PET-OMat-S (machine-learned potential) gives Pb2SbVO6 [P4/mmm] a volume per atom of 13 A^3/atom.
DFT-PBE predicts that Pd3AgCoIn [P3m1] has a heat of formation of -0.1 eV/atom.
DFT (LDA) predicts that trigonal indium gallium arsenide In5GaAs6 [P3m1] has a calculated Eg of 0.0 eV.
DFT-PBE gives orthorhombic TiAlNb5Ru7 intermetallic [Amm2] (+3% [010] uniaxial strain, lateral dimensions fixed) (remark: doubtful: the average over energy may be far from the value at the Fermi level itself, and can even change the other way) a density of states N(E) averaged over approximately EF ± 0.4 eV of 0.777 states/eV per atom.
DFT-HSE06 predicts that trigonal scandium copper indium oxide ScCu2InO4 [P-3m1] (biaxial ε∥ = -1%, (0001) plane) has a calculated Eg of 2.1 eV.
revPBE gives rutile NbO2 [P4_2/mnm] a volume per atom of 12 A^3/atom. As measured, NbO2 (I41/a) has a volume of 11.68 Å³/atom (diffraction).
DFT (LDA) gives rhombohedral lead zinc oxide PbZnO2 [R-3m] (remark: doubtful) a density of states N(E) averaged over approximately EF ± 0.2 eV of 0.035 states/eV per atom.
DFT-HSE06 gives rock-salt NaH (biaxial ε∥ = -1%, (001) plane) a calculated direct band gap of 5.799 eV.
DFT-PBE gives B2 CoAl (biaxial ε∥ = +1%, (001) plane) a density of states N(E) averaged over approximately EF ± 0.2 eV of 0.460 states/eV per atom, a mean Fermi velocity ⟨vF⟩ of 3.061 10⁵ m/s, a strain energy of 2.281 meV atom⁻¹ and an avg. in-plane stress (+ = tension) of 3.134 GPa.
MACE-MPA-0 (machine-learned potential) predicts that orthorhombic Co1 Ge1 Ni1 Si1 [Pmc2_1] (-4.5% [100] uniaxial strain, lateral dimensions fixed) has a strain energy of 16.20 meV atom⁻¹ and an applied uniaxial stress (σ > 0 for tension) of -9.507 GPa.
DFT-r2SCAN gives tetragonal C1 Hf3 N3 Ti1 [P4mm] (biaxial ε∥ = -2%, (110) plane) a lattice parameter along the a axis of 3.162 Å, a lattice constant c of 8.786 Å, a calculated density of 12.05 g cm⁻³, an average nearest-neighbour interatomic distance of 2.145 Å, a shortest C–neighbor distance in the first coordination shell of 2.112 Å and a d_max from C to its first coordination shell of 2.268 Å.
PBE+D3 predicts that rhombohedral ordered Al0.5Ga1.5O3 [R3] (biaxial ε∥ = +1%, (0001) plane) has a harmonic mean of the directional hole effective masses of 1.658 m0, a strain energy of 2.771 meV atom⁻¹ and an avg. in-plane stress (+ = tension) of 4.549 GPa.